As measured, C14H4S12 (P-1) has a volume of 15.67 Å³/atom (292 K, diffraction). With rVV10, we obtain for C$_{14}$H$_4$S$_{12}$ (P-1) a volume of 15 Å³/atom. Calculations on CdMgPb$_2$Sn$_4$Te$_8$ (Fmmm) with PET-MAD-S 1.6 (machine-learned potential) yield a volume of 32 Å³/atom. With SevenNet-0 (machine-learned potential), we obtain for Pb$_4$S$_6$SeSn$_3$ (Cm) (at a pressure of 1 GPa) a volume of 26 Å³/atom. Calculations on Al$_5$Co$_2$Ru$_3$ (R-3m) (at a pressure of 3 GPa) with PET-OMat-S (machine-learned potential) yield a volume of 13 Å³/atom. With PBEsol+D3, we obtain for 3R-CaGe2 (R-3m) a volume of 23 Å³/atom. When unstrained Bi2WO6 (Pca21) is measured, the volume is 13.55 Å³/atom (diffraction). Calculations on bismuth tungstate (Aea2) ((100)-plane biaxial strain: -1%) with DFT-PBEsol yield a volume of 14 Å³/atom. With DFT-PBEsol, we obtain for As$_2$AuCs$_3$K$_2$ (R-3m) a volume of 35 Å³/atom. With PET-MAD-S 1.6 (machine-learned potential), we obtain for AgAuCs$_2$Te$_2$ (P-6m2) a volume of 37 Å³/atom. With MACE-MPA-0 (machine-learned potential), we obtain for O$_6$SrTeZr (P312) a volume of 16 Å³/atom. With DFT-r2SCAN, we obtain for CaLa$_2$Zn$_6$ (P6/mmm) (+1.5% uniaxial strain parallel to [0001]) a volume of 23 Å³/atom. With DFT-PBEsol, we obtain for KAsHf2O6 (Amm2) (at 3 GPa) a volume of 13 Å³/atom. With r2SCAN+D3(BJ), we obtain for PtS$_4$Ta (P2/m) (at a pressure of 2 GPa) a volume of 19 Å³/atom. With PET-MAD-S 1.6 (machine-learned potential), we obtain for Hf$_2$NSc (P6$_3$/mmc) a volume of 18 Å³/atom. With TM, we obtain for L12 Ni$_3$Pt (Pm-3m) ((111)-plane biaxial strain: -1%) a volume of 12 Å³/atom. Calculations on EuCo4P3 (P4/mmm) (-2% biaxial strain in the (001) plane) with DFT-PBEsol yield a volume of 13 Å³/atom. In the lab, unstrained Al2SiO5 (P-1) shows a volume of 9.17 Å³/atom (diffraction). With PET-OMat-S+D3(BJ) (machine-learned potential), we obtain for kyanite (Al2SiO5) (P-1) (-3.6% biaxial strain in the (100) plane) a volume of 9 Å³/atom. With DFT-r2SCAN, we obtain for Pt$_3$V$_2$Zn (P4/mmm) ((110)-plane biaxial strain: -1.6%) a volume of 14 Å³/atom. With PET-OMat-S (machine-learned potential), we obtain for Cu3GaTe4 (I-42m) a volume of 27 Å³/atom. Calculations on MgSe$_4$Tl$_2$ (P-42m) with DFT-HSE06 yield a volume of 30 Å³/atom. Calculations on lutetium chloride (Pmmn) with MACE-MPA-0+D3(BJ) (machine-learned potential) yield a volume of 26 Å³/atom. Calculations on CoFe$_2$Mn (P4/mmm) (+1.5% uniaxial strain parallel to [001]) with MEAM (force field) yield a volume of 12 Å³/atom. Experimentally, CoPt3 (Pm-3m) has a volume of 14.06 Å³/atom (diffraction). Calculations on CoPt$_3$ (I4/mmm) with EAM (force field) yield a volume of 14 Å³/atom. Calculations on FeSe4 (C2/m) with DFT-r2SCAN yield a volume of 20 Å³/atom. Calculations on AlCr (I4$_1$/amd) with DFT-r2SCAN (remark: doubtful) yield a volume of 16 Å³/atom. Calculations on HfS$_6$Ti$_2$ (P-31m) with MACE-MPA-0+D3(BJ) (machine-learned potential) yield a volume of 20 Å³/atom. With DFT-HSE06, we obtain for In$_2$PdRh (P4/mmm) (initial structure: P4/mmm, variant 2) a volume of 17 Å³/atom. Calculations on MoPSb (Cmc21) (-1.6% biaxial strain in the (100) plane) with MACE-MPA-0 (machine-learned potential) yield a volume of 17 Å³/atom. Calculations on C$_6$H$_8$Al$_2$O$_4$ (P-1) (at a pressure of 6 GPa) with HSE06+D3(BJ) yield a volume of 8 Å³/atom. Experiment gives InNSc3 (Pm-3m) at ambient pressure a volume of 17.60 Å³/atom (diffraction). With DFT-r2SCAN, we obtain for antiperovskite InNSc$_3$ (at a pressure of 6 GPa) a volume of 17 Å³/atom. With PET-OMAD-S+D3(BJ) (machine-learned potential), we obtain for Na2SiMoN4 (I-4) (+3% biaxial strain in the (001) plane) a volume of 13 Å³/atom. Calculations on CoPd$_7$ (Fm-3m) with SevenNet-0 (machine-learned potential) yield a volume of 15 Å³/atom. With DFT-r2SCAN, we obtain for Al$_3$TaTi$_2$ (Cmmm) a volume of 16 Å³/atom.